First-principles data

According to GGA-PBEsol, Mg2P2O7 (P21/c) has a m_e* of 0.45 m₀.
At the HSE level, Pb2MgS3 (I4/mmm) (remark: doubtful) shows a m_e* of 0.30 m₀.
According to r²SCAN, Sb4MnSe8 (R-3m) has a net spin moment of 0.3 μB per atom.
At the MS1 level, ScCN2F (Cmcm) (remark: doubtful: it includes the strain energy of another functional's geometry) shows a ΔE_f of -1.5 eV atom⁻¹.
At the GGA-PBEsol level, AmO2 (I41/amd) shows a mean atomic volume of 17 Å^3/atom. In the lab, AmO2 (Fm-3m) shows a volume of 12.95 Å³/atom (diffraction).
At the r²SCAN level, Hg3Mg5S7Se (P3m1) (-1% biaxial strain parallel to (0001)) shows a cell length a of 4.071 Å, a cell length c of 26.82 Å, a mass density of 4.429 g/cm3, a nearest-neighbor distance averaged over all atoms of 2.475 Å, a distance from selenium to the closest atom in its first coordination shell of 2.517 Å and a maximum first-shell bond length around selenium of 2.655 Å.
According to EAM (force field), FeCo3Ni3 (Cm) has a mean atomic volume of 11 Å^3/atom.
At the LDA level, UMo2 (Cmcm) shows a mean atomic volume of 18 Å^3/atom.
According to GLLB-SC, Sn2TiO4 (P42/mbc) (-1.5% uniaxial strain along [110]) has a calculated min. direct gap of 1.912 eV. In experiments on Sn2TiO4 (P42/mbc), the optical gap is 1.5 eV (roughly, the onset of the photovoltage, at an unstated temperature, by surface photovoltage spectroscopy, on a powder).
According to LDA, rocksaline MgMoN2 (-1.5% biaxial strain parallel to (0001)) has a calculated E_gap of 0.9 eV.
At the HSE level, Ti6Ga2Se (Fm-3m) shows a polycrystalline longitudinal sound velocity of 5.876 km s⁻¹, a S-wave velocity of the polycrystalline material of 3.087 km s⁻¹ and an elastic Debye temperature θ_D of 395.2 K.
According to PET-OMAD-S (machine-learned potential), SrLi2InGe (I4mm) has a mean atomic volume of 24 Å^3/atom.